Simulation summary

W3ZrHf4C8 (Cm, #8) / SevenNet-0 (machine-learned potential) / energy of formation: -0.6 eV/atom
CoCO3 (R-3c), spins alternating (0001) planes / DFT (PBE) (remark: doubtful) / calculated band gap: 0.5 eV
ordered W0.5Mo0.5Se2 (P-6m2, #187), +1% biaxial strain in the (0001) plane / PBE+D3(BJ) (remark: doubtful) / static permittivity: 14
Hf2ZrTiO8 (I-42m) / SevenNet-l3i5+D3(BJ) (machine-learned potential) / volume: 11 Å³/atom
Al2NiRu (P4/mmm, #123), +2% biaxial strain in the (110) plane / PET-MAD-S 1.6 (machine-learned potential) / energy relative to the unstrained cell: 11.56 meV/atom / mean in-plane stress, positive in tension: 7.057 GPa
AgAuBr2 (P3m1) / PBE+D3(BJ) / volume: 26 Å³/atom
PbAuYMg (F-43m, #216), -1% biaxial strain in the (001) plane / AM05 / volume: 23 Å³/atom
In2GaN3 (P3m1, #156) / hybrid DFT (HSE06) / calculated smallest direct gap: 0.966 eV
Na4FeO3 (Cc), +1% uniaxial strain along [001] / revTPSS / net moment: 0.5 μB/atom
Cd2MnS3 (I-4m2, #119) / optB86b-vdW / net moment: 0.0 μB/atom
ZnAl2ZrN4 (Pm), at 3 GPa / DFT (PBEsol) / volume: 12 Å³/atom
GeSSe, sheet / CHGNet 0.3.0 (machine-learned potential) / lowest optical phonon at the zone centre (negative if imaginary): 111.4 cm⁻¹
ordered Nb0.5Ta0.5Mo (Fm-3m, #225), on the lattice of NbWMo2 / DFT (PBEsol) (remark: without LO-TO splitting) / top optical phonon: 261 cm-1
Al2B4N3P3 (Cm, #8), -3% biaxial strain in the (001) plane, other dimensions held / PBE+D3(BJ) / density of states within about 0.4 eV of the Fermi level: 0.089 states/eV per atom / energy relative to the unstrained cell: 19.93 meV/atom / mean in-plane stress, positive in tension: -8.427 GPa
NiPtSi2 (Pmn2_1, #31), Pm order with 100% unlike pairs / PET-OMat-S (machine-learned potential) / energy relative to the Pmc21 order: 12.67 meV/atom
ordered Sn0.5Si0.5O2 (Cmmm, #65), +1% biaxial strain in the (001) plane / DFT (PBEsol) / hole mass (harmonic mean over directions): 1.358 m_e / energy relative to the unstrained cell: 2.164 meV/atom / mean in-plane stress, positive in tension: 3.880 GPa
ordered K0.5Li0.5HO (P-4m2, #115) / RPBE+D3 / volume: 13 Å³/atom
MnWO4 (P2/c), +1.5% biaxial strain in the (100) plane / r2SCAN+rVV10 (remark: doubtful) / mean electron mass: 2.22 m_e
V2Zr2HfN5 (R-3m, #166) / DFT (PBE) (remark: doubtful: it includes the strain energy of another functional's geometry) / energy of formation: -1.4 eV/atom
ordered K0.5Li0.5TaO3 (R3, #146), -2.4% biaxial strain in the (0001) plane / DFT (PBE) / mean electron mass: 1.15 m_e
BaRuO3 (Imma), on the lattice of SrRuO3 / DFT-LDA / net moment: 0.2 μB/atom; vs measured: unstrained BaRuO3 (3C cubic perovskite, Pm-3m): saturation moment per atom = 0.16 μB
InCuO2 (R3m, #160), at 1.5 GPa / DFT (PBE) / volume: 14 Å³/atom; vs measured: InCuO2 (R-3m) at ambient pressure: volume = 13.60 Å³/atom (diffraction)
ordered Ba0.5Sr0.5ZrO3 (Pmm2, #25), +1.5% biaxial strain in the (001) plane, other dimensions held / DFT (r2SCAN) / mean electron mass: 0.57 m_e
ScNi2 (Fd-3m) / DFT (PBE) / volume: 14 Å³/atom; vs measured: volume = 13.84 Å³/atom (diffraction)
PtSnTaS6 (P3m1, #156) / DFT (PBEsol) / density of states within about 0.2 eV of the Fermi level: 0.234 states/eV per atom
Al5Y3N8 (Cmm2, #35) / DFT-LDA / density: 5.070 g/cm³ / mean distance to the nearest neighbour: 2.072 Å / lattice constant a: 6.092 Å / lattice constant b: 8.980 Å / lattice constant c: 6.151 Å / mean distance from the Al site to its 6 nearest neighbours: 2.132 Å
Nb2CS2, sheet, +3% uniaxial strain along a shortest lattice vector / DFT (PBE) / work function: 5.6 eV
AlFeLa2O6 (P4/mmm, #123), at 10 GPa / vdW-DF-cx / density of states within about 0.2 eV of the Fermi level: 0.256 states/eV per atom / spin polarisation near the Fermi level: -57.48 %
NiPt2TiSi4 (Pm, #6), +1% biaxial strain in the (010) plane / DFT (PBE) / calculated band gap: 0.0 eV
C54 TiGe2 (Fddd) / DFT-LDA / density of states within about 0.2 eV of the Fermi level: 0.378 states/eV per atom
CdK6Te4 (P6_3mc, #186) / HSE06@PBE / calculated band gap: 2.3 eV; vs measured: band gap = 2.51 eV (powder, optical)
NbTi6N7 (R-3m, #166) / DFT (PBE) / lattice constant a: 3.015 Å / lattice constant c: 52.03 Å / density: 5.814 g/cm³ / mean distance to the nearest neighbour: 2.129 Å / shortest distance from Ti to its first shell of neighbours: 2.112 Å / longest distance from Ti to its first shell of neighbours: 2.129 Å